HSE06 predicts that RbNa2NiO2 [I4/mmm] has a sizes of the largest moments within atomic spheres (Ni) of 0.90 μB.
HSE06 predicts that AgBiCuF6 [C2/c] has a sizes of the largest moments within atomic spheres (Cu) of 0.82 μB.
HSE06 gives NaAg2NiCl6 [P1] a sizes of the largest moments within atomic spheres (Ni) of 1.70 μB, a sizes of the largest moments within atomic spheres (Ag) of 0.36 μB and a sizes of the largest moments within atomic spheres (Cl) of 0.17 μB.
HSE06 predicts that RbMoF4 [P21/c] has a sizes of the largest moments within atomic spheres (Mo) of 1.69 μB.
HSE06 predicts that Sr2NiMoO6 [Fm-3m] has a sizes of the largest moments within atomic spheres (Ni) of 1.72 μB. Experiment gives Sr2NiMoO6 (I4/m) an ordered moment of 1.88 μB (for Ni, at 20 K, by neutron diffraction, on a powder).
HSE06 gives BaCoO2Cl [Cmcm] a sizes of the largest moments within atomic spheres (Co) of 1.72 μB.
HSE06 predicts that Ca2CoPoO6 [P2_1/c] has a sizes of the largest moments within atomic spheres (Co) of 2.61 μB.
HSE06 gives KAgZnCl5 [C2/c] a sizes of the largest moments within atomic spheres (Ag) of 0.35 μB.
HSE06 predicts that AgMgCrCl6 [P-31c] has a sizes of the largest moments within atomic spheres (Cr) of 2.78 μB.
HSE06 predicts that Sr3MnHf2O9 [P-3m1] has a sizes of the largest moments within atomic spheres (Mn) of 2.62 μB.
HSE06 gives Ca3OsN3 [Cmcm] a sizes of the largest moments within atomic spheres (Os) of 0.32 μB and a sizes of the largest moments within atomic spheres (N) of 0.13 μB.
HSE06 predicts that CaAg2CuF6 [P2_1/c] has a sizes of the largest moments within atomic spheres (Cu) of 0.83 μB.